| Compound | Space group | System | Theory | Remark | Result | lab value |
|---|---|---|---|---|---|---|
| trigonal Ga$_4$Te$_2$SeS | P3m1 | Hg substituting for Ga (site 3 of 4), 25% Hg substitution | PBE+D3(BJ) | - | unit cell dimension a 4.010 Å; cell length c 15.75 Å; average distance from the dopant site to its 4 nearest neighbors 2.540 Å; per-atom volume change ΔV/V$_0$ 3.227 % | - |
| trigonal HgCdSTe | P3m1 | - | DFT-PBEsol | doubtful | elastic stiffness constant C$_{44}$ 10.89 GPa; isotropic Poisson ratio (VRH) 0.385; polycrystalline P-wave velocity 3.096 km s⁻¹; aggregate shear-wave velocity V$_S$ 1.338 km s⁻¹; Debye temperature from elastic wave velocities 145.3 K | - |
| tetragonal SnAu$_2$Sc$_2$Ge | P$\bar{4}$m2 | Zr substituting for Sc (site 2 of 2), on 1 of 8 sublattice sites | DFT-r2SCAN | - | energy of substitution 1.1 eV | - |
| Lu2CdS4 | Fd-3m | neutral Lu vacancy, 28-atom cell | DFT (LDA) | - | average outward displacement of the defect's nearest neighbors 0.018 Å; maximum host-atom displacement 0.162 Å | - |
| tungsten silicide | - | thin (0001)-oriented layer, about 9 Å thick, with copper in place of the outermost silicon | DFT-r2SCAN | - | work function 4.9 eV | - |
| B2 LaMg | - | (110) surface, 11.2 Å thick film | DFT-r2SCAN | - | electronic density of states near the Fermi level (within about 0.2 eV) 1.030 states/eV per atom | - |
| rhombohedral GaHgScO$_4$ | R3m | - | DFT-PBEsol | - | lowest Γ-point phonon frequency excluding acoustic modes (imaginary reported as negative) 14.22 cm-1 | - |
| monoclinic TiHfSiGe | Pm | As substituting for Ge (9-fold site), 12.5% As substitution | SCAN | - | electronic density of states near the Fermi level (within about 0.4 eV) 0.332 states/eV per atom | - |
| monoclinic ReLi$_5$O$_6$ | C2/m | - | DFT-PBE | doubtful: it includes the strain energy of another functional's geometry | E$_{form}$ -2.0 eV per atom | - |
| orthorhombic Zn$_3$MgCoO$_5$ | Imm2 | - | DFT-PBE | - | net spin moment 0.3 μB/atom | - |
| α-copper indium selenide | - | neutral interstitial In, 32-atom cell, chemical potentials of the pure elements | MACE-MPA-0 (machine-learned potential) | - | defect formation enthalpy ΔH$_f$ 2.2 eV | - |
| trigonal Ti$_2$ZrN$_3$ | P$\bar{3}$m1 | - | PBE+rVV10L | - | electronic density of states near the Fermi level (within about 0.4 eV) 0.388 states/eV per atom | - |
| trigonal ordered In$_{0.5}$Ga$_{0.5}$N | P3m1 | (11$\bar{2}$0) surface, 8.4 Å thick film | DFT-PBEsol | - | γ$_{surf}$ 1.4 J/m^2 | - |
| α-quartz silicon(IV) oxide | - | (0001) surface, 5.5 Å thick film | DFT-PBE | - | ionization potential (IP) 8.0 eV | SiO2 (amorphous): ionisation energy = 9.4 eV |
| orthorhombic PdKCsBr$_4$ | Pmmm | neutral vacancy on the Pd sublattice, 28 atoms per supercell | DFT-PBE | - | average outward displacement of the defect's nearest neighbors -0.074 Å; maximum host-atom displacement 0.337 Å | - |
| hexagonal ordered W$_{0.25}$Mo$_{0.75}$C | P6$_3$/mmc | O substituting for C (next to 6 Mo), on 1 of 16 sublattice sites | DFT-r2SCAN | - | unit cell dimension a 5.826 Å; cell length c 5.711 Å; average distance from the dopant site to its 6 nearest neighbors 2.263 Å; per-atom volume change ΔV/V$_0$ -0.108 % | - |
| demicheleite-(I) (bismuth thioiodide) | Pnma | (010) surface, 4.2 Å thick film | DFT-r2SCAN | - | γ$_{surf}$ 0.2 J/m^2 | - |
| monoclinic KSbP$_2$S$_7$ | C2 | neutral vacancy on the S sublattice (site 1 of 4), 33 atoms per supercell | AM05 | - | calculated largest energy gap near the Fermi level 2.247 eV; calculated occupied-unoccupied gap 2.247 eV | - |
| zinc-blende InP | F-43m | (110) surface, 4.2 Å film | HSE06@PBE | - | calculated bandgap energy 2.4 eV | bulk InP (zincblende, F-43m): band gap = 1.29 eV (300 K) |
| Pb4SeS3 | Pm-3m | - | PET-OMAD-S (machine-learned potential) | - | Debye temperature from elastic wave velocities 197.3 K | - |
| monoclinic SnGeSi$_5$C$_5$ | Cm | - | DFT (LDA) | doubtful: it includes the strain energy of another functional's geometry | E$_{mix}$ (ref. Ge$_2$Si$_5$C$_5$ and Sn$_2$Si$_5$C$_5$, both Cm) -33.71 meV atom⁻¹ | - |
| WP2 | Cmc21 | - | SevenNet-l3i5 (machine-learned potential) | - | V/N 15 A^3/atom | volume = 14.64 Å³/atom (diffraction) |
| tetragonal BiLaSr | I4/mmm | (100) surface, 7.3 Å thick film | PET-OMat-S (machine-learned potential) | - | γ$_{surf}$ 0.5 J/m^2 | - |
| orthorhombic MnCoSrBaO$_5$ | Pmmm | - | DFT-r2SCAN | - | net spin moment 0.7 μB/atom | - |